Calculated properties

Crystal & Space group & System & Method & Result & experiment \\
\hline
Al4Co2Ir3Rh & #38 & - & rMS-RPBEl & calculated band gap E_g 0.00 eV & - \\
CoNi3Sn2 & #164 & -2.4% biaxial strain in the (0001) plane & r2SCAN meta-GGA & strain along the (0001) plane normal 1.442 % & - \\
C4H10N2O2 & #62 & +0.8% biaxial strain in the (100) plane & PBEsol+D3(BJ) & effective mass of electrons 2.27 m0 & - \\
Hf4Fe4Cu2Rh2AlIn3 & Fmm2 & -0.5% biaxial strain in the (001) plane & GGA-PBEsol & magnetization M 0.00 μB/atom & - \\
ZrSi6CGe6 & R3m & - & MACE-MPA-0 (machine-learned potential) & formation enthalpy 0.16 eV per atom & - \\
AuGeInS2Se2 & #5 & - & HSE06 hybrid DFT & average volume per atom 24.8 Å³/atom & - \\
B3InN3P & #38 & - & vdW-DF3-opt2 & formation enthalpy -0.36 eV per atom & - \\
AlCu6Zr & #123 & - & DFT-LDA & density of states N(E) averaged over approximately E_F ± 0.2 eV 0.576 states/eV per atom & - \\
stibnite antimony trisulfide & - & +2.25% shear strain between [001] and [010] & r2SCAN+rVV10 & effective mass of electrons 0.40 m0 & - \\
gray arsenic & #166 & +1.5% uniaxial strain along [11-20] & rVV10 & density of states N(E) averaged over approximately E_F ± 0.2 eV 0.111 states/eV per atom; strain energy E_s 1.195 meV/atom; uniaxial tensile stress (negative in compression) 1.097 GPa & - \\
AuNaSe2Te & #15 & - & GGA-PBEsol & lowest optical phonon frequency at Γ (imaginary shown as negative) 29.60 cm^-1 & - \\
B4Ta3 & #71 & -1.5% uniaxial strain along [001] & r2SCAN meta-GGA & average volume per atom 10.2 Å³/atom & unstrained B4Ta3 (Immm): volume 10.30 Å³/atom (diffraction) \\
NbO8Rb3 & #121 & - & r2SCAN meta-GGA & elastic stiffness coefficient c33 49.08 GPa; elastic stiffness coefficient c44 10.91 GPa; Poisson's ratio (Hill) 0.302; longitudinal sound velocity v_l (polycrystalline) 3.733 km/s; transverse elastic wave velocity in the polycrystal 1.989 km/s; Debye temperature derived from elastic moduli 258.6 K & - \\
TaPd2Au & I4/mmm & on the lattice of TaPd2Cu & PET-OMat-S (machine-learned potential) & K_0 291 GPa & - \\
CuMn2InS4 & I-42m & on the lattice of CuMn2InSe4 & MS-PBEl & magnetization M 0.00 μB/atom & - \\
HfMo3N6W2 & #156 & - & MACE-MPA-0 (machine-learned potential) & formation enthalpy -0.45 eV per atom & - \\
C6Cl6 & P21/c & -0.5% biaxial strain in the (100) plane & r2SCAN+D3(BJ)-ATM & hole effective mass (harmonic mean over directions) 3.138 m0; strain energy E_s 0.028 meV/atom; average of the two in-plane principal stresses (tension taken as positive) -0.079 GPa & - \\
ordered Ga0.2In0.8As0.2Sb0.8 & #160 & - & revTPSS & calculated band gap E_g 0.00 eV & - \\
InN8Sc6Y & #12 & - & PET-OMat-S+D3(BJ) (machine-learned potential) & average volume per atom 11.8 Å³/atom & - \\
Br2CaClRb & #63 & on the lattice of KCaClBr2 & PBE0 & calculated band gap E_g 6.67 eV & - \\
carbon dioxide & #225 & - & GGA-PBEsol & density of states N(E) averaged over approximately E_F ± 0.2 eV 0.659 states/eV per atom; average Fermi velocity 4.039 10⁵ m/s & - \\
Cs2I6NaV & #164 & +3% shear strain between [1-100] and [0001] & r2SCAN meta-GGA & magnetization M 0.20 μB/atom & - \\
Al2C2NbZr3 & #187 & - & WC & calculated band gap E_g 0.00 eV & - \\
EuPd5 & F-43m & - & mBEEF & magnetization M 1.11 μB/atom & - \\